crystal & symmetry & case & observed & method & remark & result \\
\hline
strontium silver phosphide SrAgP & #187 & - & - & SevenNet-0 (machine-learned potential) & without LO-TO splitting & highest zone-center phonon 210 cm-1 \\
C6H4ClNO2 & #1 & P = 1 GPa & C6H4ClNO2 (P1) at ambient pressure: volume = 11.08 Å³/atom (90 K, diffraction) & rVV10 & - & volume 10 Å³/atom \\
titanium vanadium tantalum carbide TiV2TaC4 & #160 & - & - & hybrid DFT (HSE06) & - & formation energy -0.7 eV/atom \\
Ta2Co intermetallic & #140 & +2% equibiaxial strain in (110) & - & DFT-PBEsol & - & lowest optical phonon at the zone centre (negative if imaginary) 95.79 cm⁻¹ \\
Nb2CrMn intermetallic & #225 & under uniaxial strain of -2% in the [001] direction & - & hybrid DFT (HSE06) & - & volume 14 Å³/atom \\
calcium zinc germanide CaZn3Ge & #99 & - & - & DFT (r2SCAN) & - & density of states within about 0.2 eV of the Fermi level 0.224 states/eV per atom; Drude plasma energy (mean over directions) 5.420 eV; Drude plasma energy (in the basal plane) 5.538 eV; Drude plasma energy (along c) 5.177 eV; resistivity times mean free path, ρλ (mean over directions) 16.55 10⁻¹⁶ Ω m²; resistivity times mean free path, ρλ (in the basal plane) 15.29 10⁻¹⁶ Ω m² \\
CsNa2ScP2O8 & P-3m1 & - & - & hybrid DFT (HSE06) & - & formation energy -2.6 eV/atom \\
beryllium telluride BeTe & #216 & - & - & revPBE0 & - & volume 23 Å³/atom \\
ScNaSSe & #160 & - & - & DFT (r2SCAN) & - & formation energy -1.8 eV/atom \\
Na2HfSeO6 & #148 & - & - & DFT (r2SCAN) & - & hole mass (harmonic mean over directions) 2.767 m_e \\
beryllium cadmium tin antimonide BeCdSn2Sb4 & #82 & - & - & hybrid DFT (HSE06) & - & electron effective mass 0.17 m_e \\
SrCaLi intermetallic & #129 & - & - & HSEsol & - & volume 41 Å³/atom \\
As3O4I & #123 & - & - & optB88-vdW & - & density of states within about 0.2 eV of the Fermi level 0.056 states/eV per atom \\
In2BiSbO8 & #71 & - & - & TASK & - & hole mass (harmonic mean over directions) 1.586 m_e \\
Y2SeH4 & #166 & - & - & hybrid DFT (HSE06) & - & elastic Debye temperature 505.4 K \\
ScLa2Y intermetallic & #123 & - & - & optB88-vdW & - & formation energy 0.1 eV/atom \\
cubic SrFeO3 & - & under uniaxial strain of +1.5% in the [001] direction & unstrained SrFeO3 (cubic perovskite, Pm-3m): highest zone-centre phonon = 559 cm⁻¹ (300 K, far-infrared ellipsometry) & HISS & without LO-TO splitting & highest zone-center phonon 557 cm-1 \\
magnesium manganese oxide MgMn2O3 & #12 & - & - & DFT-PBEsol & - & mean distance from the Mn site to its 6 nearest neighbours 2.183 Å \\
BaPtGa3 intermetallic & #107 & - & - & r²SCAN+D3(BJ) & - & calculated band gap 0.0 eV \\
indium aluminum antimonide InAl3Sb4 & #121 & -1% equibiaxial strain in (100) & - & DD-r²SCANH & - & calculated smallest direct gap 1.814 eV \\
Pb2Sn2TeS2Se & #8 & - & - & DFT-PBEsol & - & bulk modulus 54 GPa \\
Sn2Si2Ge & R3m & -2.4% uniaxial strain along [0001] & - & DFT (r2SCAN) & - & mean transverse strain 0.461 % \\
FeAu3 & Pmmn & - & - & hybrid DFT (HSE06) & - & calculated band gap 0.0 eV \\
Hg3S2Se & #36 & - & - & MS2 & doubtful: it includes the strain energy of another functional's geometry & formation energy -0.1 eV/atom \\